PBE gives MnFeTi4O8 (F-43m) (biaxially strained by +1% in the (001) plane) a theoretical bandgap of 0.00 eV.

HSE06@PBE predicts that InGa3S4 (P3m1) has a theoretical bandgap of 2.07 eV.

MACE-MPA-0+D3(BJ) (machine-learned potential) predicts that wurtzite copper(I) iodide (+1.6% axial strain in the [0001] direction) has a mean atomic volume of 26.8 Å^3/atom. Experiment gives unstrained CuI (P63mc) a volume of 28.51 Å³/atom (diffraction).

LDA predicts that HfMn2 (P63/mmc) has an E_f of -0.31 eV atom⁻¹. In the lab, it shows a formation enthalpy of -60.9 kJ/mol (powder, high-temperature direct synthesis calorimetry).

PBEsol gives Fe5Co3Mn2 (P4/mmm) a mean atomic volume of 10.8 Å^3/atom.

PBE0@PBE gives cubic perovskite barium zirconate (+0.8% axial strain in the [111] direction) a theoretical minimum direct band gap of 5.971 eV. Experiment gives unstrained BaZrO3 (cubic perovskite, Pm-3m) a smallest direct gap of 4.89 eV (UV-visible transmittance).

AM05 predicts that Ag3Pd3Sn2 (Pm) (with the lattice vectors of Ag3Cu3Sn2) has a density of states N(E) averaged over approximately EF ± 0.2 eV of 0.338 states/eV per atom.

PBEsol predicts that SrC2N2S2 (C2/c) (-1.6% axial strain in the [010] direction) has an E(ε) − E(0) of 0.483 meV atom⁻¹ and a uniaxial stress (tension positive) of -0.474 GPa.

GW (G₀W₀@PBE) predicts that hafnium titanate (I4_1md) has a theoretical minimum direct band gap of 4.109 eV.

PET-MAD-S 1.6 (machine-learned potential) gives HfTi3Si4 (Pmmm) (-0.5% biaxial strain in the (001) plane) a mean atomic volume of 15.1 Å^3/atom.

PBEsol gives Ag3Cu2NiSn2 (Amm2) (biaxially strained by -1.5% in the (010) plane) a theoretical bandgap of 0.00 eV.

r2SCAN gives Na2VF6 (P-31m) (remark: doubtful: it includes the strain energy of another functional's geometry) an E_f of -3.13 eV atom⁻¹.

vdW-DF-cx gives zinc silicon nitride (P3m1) (biaxially strained by -0.75% in the (0001) plane) (remark: without LO-TO splitting) a highest Γ-point phonon frequency of 1005 cm⁻¹.

PBEsol predicts that A15 vanadium-gallium (Pm-3n) has a density of states N(E) averaged over approximately EF ± 0.2 eV of 1.833 states/eV per atom.

r2SCAN gives CdZnS2 (P-4m2) (with the lattice vectors of CdZnSe2) a frequency of the lowest Γ-point optical mode (negative values denote imaginary frequencies) of 72.24 cm⁻¹.

PBEsol gives CuAu-ordered InGaSb2 (P-4m2) (+2.4% uniaxial strain along [100], other dimensions held) an avg. NN distance rNN of 2.725 angstrom, a distance from antimony to the closest atom in its first coordination shell of 2.688 angstrom and a longest Sb bond length in the first coordination shell of 2.827 angstrom.

GFN1-xTB (tight binding) predicts that wurtzite InAs (P63mc) (-2% uniaxial strain along [1-100]) (remark: without LO-TO splitting) has a highest Γ-point phonon frequency of 235 cm⁻¹. In the lab, InAs (P63mc) shows a highest zone-centre phonon of 217.2 cm⁻¹ (nanostructure, 78 K, Raman scattering).

EAM (force field) gives Ti2CuAl (P4/mmm) (remark: doubtful: it relaxed to a cell whose proportions differ from the given one's by over 8%) a bulk elastic modulus of 103 GPa.

PET-OMat-S (machine-learned potential) gives a sheet of Sb2SeTe2 (+3.6% in-plane biaxial strain) a frequency of the lowest Γ-point optical mode (negative values denote imaginary frequencies) of 44.64 cm⁻¹.

HSE03 predicts that MoCr2Ge6 (C222) (remark: doubtful: the step to a band edge, which was taken from another method's bands, may not hold here) has a theoretical minimum direct band gap of 0.837 eV.

GFN1-xTB (tight binding) gives Ga3AlP3Sb (Pmm2) a G_VRH of 29.87 GPa, an E_VRH of 78.07 GPa, a Poisson's ratio (Hill) of 0.307, an estimated Vickers hardness (empirical correlation) of 4.510 GPa, a longitudinal wave velocity of the polycrystalline aggregate of 5.197 km s⁻¹ and a polycrystalline transverse sound velocity of 2.742 km s⁻¹.

r2SCAN gives Au2InSn (P4mm) (at 4 GPa) a density of states N(E) averaged over approximately EF ± 0.2 eV of 0.303 states/eV per atom and a mean carrier speed at the Fermi energy of 10.94 10⁵ m/s.

optB88-vdW predicts that NbMoSe3Te (P3m1) (biaxially strained by +1% in the (0001) plane) has a theoretical bandgap of 0.00 eV.

PBEsol gives Ag2NiSn (P4/nmm) (biaxially strained by -3% in the (001) plane) an a-axis lattice constant of 4.064 angstrom, a unit cell dimension c of 7.753 angstrom, a ρ of 10.20 g/cm^3, an avg. NN distance rNN of 2.696 angstrom, a distance from silver to the closest atom in its first coordination shell of 2.714 angstrom and a longest Ag bond length in the first coordination shell of 3.419 angstrom.

r2SCAN predicts that ScAgSn (P-62m) has a mean atomic volume of 21.3 Å^3/atom. Measurements on it find a volume of 20.94 Å³/atom (293 K, diffraction).

MACE-MPA-0 (machine-learned potential) gives Cd2MgZnS4 (P222_1) a G_VRH of 19.56 GPa and an E_VRH of 52.53 GPa.

r2SCAN predicts that Cu2Al2HfSnO8 (Imm2) has an E_f of -2.24 eV atom⁻¹.

PBE gives a sheet of WMoSe4 (+2% in-plane biaxial strain) a theoretical bandgap of 1.23 eV.

PET-OMat-S+D3(BJ) (machine-learned potential) gives Sn3Ge3N8 (Pm) (biaxially strained by -2% in the (001) plane) an E(ε) − E(0) of 7.373 meV atom⁻¹ and an average of the two in-plane principal stresses (tension taken as positive) of -4.314 GPa.

PBE predicts that Ho11Mn4Pb9 (Cmmm) has an E_f of -0.24 eV atom⁻¹.

PBEsol gives VMoGe4 (P2_1/m) (-1% axial strain in the [100] direction) a longest V bond length in the first coordination shell of 2.864 angstrom and an average strain perpendicular to the loading direction of 0.275 %.

PBEsol predicts that HfTaVN3 (P3m1) has a ρ of 12.37 g/cm^3, an avg. NN distance rNN of 2.144 angstrom, an a-axis lattice constant of 3.075 angstrom, a unit cell dimension c of 7.413 angstrom and an average V-site bond length (6 nearest neighbors) of 2.105 angstrom.